When Sr2SnO4 (P42/ncm) is calculated with DFT-HSE06, the theoretical band gap is 4.6 eV. Measurements on Sr2SnO4 (Cmce) find an optical gap of 4.6 eV (roughly, at an unstated temperature, by optical absorption).

We ran G0W0 with spin-orbit coupling on BiSb3S6 (P21/m) and found that its theoretical band gap is 1.6 eV.

When Bi5ScO9 (Cm) is calculated with r2SCAN+rVV10, the theoretical band gap is 1.7 eV.

When SrAl2O4 (C2) is calculated with DFT-HSE06, the theoretical band gap is 5.9 eV. When SrAl2O4 (P21) is measured, the band gap is 6.5 eV.

When Ga3AlN4 (Pm) is calculated with DFT-HSE06, the theoretical band gap is 3.7 eV. Experiment gives Al0.25Ga0.75N (alloy) an optical gap of 4.2 eV (film, nanostructure, 10 K, approximate absorption edge, waveguide layer in GaN quantum dot heterostructure, photoluminescence excitation).

When K2SeO4 (Pnma) is calculated with DFT-HSE06, the theoretical band gap is 6.0 eV.

We ran GW (G₀W₀@r2SCAN) on β-Ga2O3 (C2/m) and found that its theoretical band gap is 4.8 eV. In the lab, it shows a band gap of 5.0 eV (β).

We ran DFT-r2SCAN on PtAu2 (P-3m1) and found that its theoretical band gap is 0.0 eV.

We ran DFT-HSE06 on Na2CN2 (C2/m) and found that its theoretical band gap is 4.6 eV.

We ran DFT-HSE06 on AgIr(SO4)2 (C2/m) and found that its theoretical band gap is 3.7 eV.

When Si3Te2S (P-3m1) is calculated with DFT-HSE06, the theoretical band gap is 0.0 eV.

When Sr2AuBi (Fm-3m) is calculated with QSGW, the theoretical band gap is 0.9 eV.

We ran DFT-HSE06 on KFeAlH6 (P312) and found that its theoretical band gap is 3.5 eV.

We ran DFT-HSE06 on Na5AgO4 (C2/m) and found that its theoretical band gap is 2.8 eV.

We ran evGW0 on K6CdF8 (Fm-3m) and found that its theoretical band gap is 9.5 eV.

When Y2TeSe (R3m) is calculated with DFT-r2SCAN, the theoretical band gap is 0.0 eV.

When SrPt2O6 (P-31m) is calculated with TASK, the theoretical band gap is 0.0 eV.

We ran DFT-HSE06 on AgPS3 (C2/m) and found that its theoretical band gap is 2.3 eV.

When Mg2C3 (C2/m) is calculated with DFT-HSE06, the theoretical band gap is 2.3 eV.

We ran DFT-HSE06 on Cd2ZnSe3 (Imm2) and found that its theoretical band gap is 1.7 eV. In the lab, Cd2ZnSe3 (alloy, P63mc) shows a band gap of 1.99 eV (295 K, photoluminescence).

When V3MoO6 (R3) is calculated with r2SCANh, the theoretical band gap is 1.1 eV.

We ran DFT-HSE06 on In2BiP (I-42d) (remark: without spin-orbit coupling) and found that its theoretical band gap is 0.0 eV.

When HfWO4 (Cmmm) is calculated with DFT-HSE06, the theoretical band gap is 0.7 eV.

We ran DFT-HSE06 on AgCuHgSnTe4 (I-4) (remark: without spin-orbit coupling) and found that its theoretical band gap is 0.3 eV.

When AgCd2AlTe4 (I-42m) is calculated with GW (G₀W₀@HSE06), the theoretical band gap is 2.2 eV.

When BaSr2Br6 (P-31m) is calculated with DFT-HSE06, the theoretical band gap is 5.7 eV.

We ran DFT-HSE06 on In2SnS (I-42d) and found that its theoretical band gap is 0.2 eV.

We ran r2SCAN+rVV10 on CaGeTe2 (P4/mmm) (ISPIN = 1) and found that its theoretical band gap is 0.7 eV.

When huebnerite MnWO4 is calculated with DFT-HSE06, the theoretical band gap is 3.5 eV.

When Ga2SnGeSe6 (Fdd2) is calculated with DD-RSH-CAM with spin-orbit coupling, the theoretical band gap is 1.6 eV. Measurements on Ga2SnGeSe6 (orthorhombic) find a band gap of 1.98 eV.

We ran TASK on Ca2TiO4 (I4/mmm) and found that its theoretical band gap is 2.8 eV.

When Mg4CdO5 (C2/m) is calculated with DD-RSH-CAM with spin-orbit coupling, the theoretical band gap is 6.0 eV.